Calculated properties

KNaTaWO6 (P4/mmm)
functional: r²SCAN
G: 125 GPa
tensile modulus: 316 GPa

Si2Te3 (P-31m, trigonal)
functional: r²SCAN+rVV10
G: 10 GPa
tensile modulus: 24 GPa

TaNiB (Pnma, orthorhombic)
functional: r²SCAN
G: 187 GPa
tensile modulus: 461 GPa

Mg7NiO8 (P4/mmm, tetragonal)
functional: r²SCAN+U
G: 132 GPa
tensile modulus: 315 GPa

Hf3Be4C5 (R-3m, rhombohedral)
functional: r²SCAN
G: 210 GPa
tensile modulus: 482 GPa

SrCuPH (P4/nmm, tetragonal)
functional: r²SCAN+rVV10
G: 39 GPa
tensile modulus: 96 GPa

CsSiCl3 (R3m)
functional: r²SCAN+rVV10
G: 5 GPa
tensile modulus: 13 GPa

BiCuSn3Se5 (P3m1, trigonal)
functional: r²SCAN
G: 25 GPa
tensile modulus: 64 GPa

V2GaN (P63/mmc)
functional: r²SCAN
G: 111 GPa
tensile modulus: 270 GPa

Gd2AsO2 (Cmce)
functional: r²SCAN
G: 26 GPa
tensile modulus: 69 GPa

TaCoNiB2 (I-4m2)
functional: r²SCAN
G: 202 GPa
tensile modulus: 498 GPa

Zn3BeSi2O8 (R3, rhombohedral)
functional: r²SCAN
G: 48 GPa
tensile modulus: 131 GPa

AlB2-type MgB2
functional: r²SCAN
G: 128 GPa
tensile modulus: 300 GPa
measured: shear modulus 115.6 GPa (polycrystal, 295 K, resonant ultrasound spectroscopy), Young's modulus 273.5 GPa (ceramic, resonant ultrasound spectroscopy)

HfNbCN (P4/mmm, tetragonal)
functional: r²SCAN
G: 189 GPa
tensile modulus: 467 GPa

Ba2NiUO6 (Fm-3m, cubic)
functional: r²SCAN+U
G: 59 GPa
tensile modulus: 153 GPa

LuCuTe2 (P3m1, trigonal)
functional: r²SCAN
G: 27 GPa
tensile modulus: 69 GPa

Pb3Sn (P63/mmc, hexagonal)
functional: r²SCAN+rVV10
G: 9 GPa
tensile modulus: 26 GPa

Y4Cr2NbSbO14 (P2221, orthorhombic)
functional: r²SCAN+U
G: 106 GPa
tensile modulus: 267 GPa

La12Cu6O25 (C2)
functional: r²SCAN+U
G: 68 GPa
tensile modulus: 175 GPa

Ga3Al (Cm, monoclinic)
functional: r²SCAN
G: 46 GPa
tensile modulus: 112 GPa

BaSr3In8Ge15 (R3, rhombohedral)
functional: r²SCAN
G: 23 GPa
tensile modulus: 59 GPa

W2ReC3 (P-62c, hexagonal)
functional: PBEsol
G: 304 GPa
tensile modulus: 736 GPa

chalcopyrite ZnGeAs2
functional: r²SCAN
G: 44 GPa
tensile modulus: 109 GPa

Hf5Zr3Ti (P-62m, hexagonal)
functional: r²SCAN
G: 57 GPa
tensile modulus: 145 GPa

Bi2Ir2O7 (P21, monoclinic)
functional: r²SCAN
G: 60 GPa
tensile modulus: 161 GPa

MnCo2B4 (Immm, orthorhombic)
functional: r²SCAN
G: 161.5 GPa

2H-CuFeO2 (P63/mmc, hexagonal)
functional: r²SCAN+U
G: 53 GPa
tensile modulus: 142 GPa

Ru2TiGe (P63/mmc, hexagonal)
functional: r²SCAN+rVV10
G: 54 GPa
tensile modulus: 148 GPa

Hf2NH (P3m1)
functional: r²SCAN
G: 119 GPa
tensile modulus: 299 GPa

Hf4N3Se2 (R-3m)
functional: r²SCAN
G: 77 GPa
tensile modulus: 199 GPa

K10Cd4Si4S17 (R3c, rhombohedral)
functional: r²SCAN+rVV10
G: 6 GPa
tensile modulus: 17 GPa

CuFeO(PO4) (Pnma, orthorhombic)
functional: r²SCAN+U
G: 58 GPa
tensile modulus: 153 GPa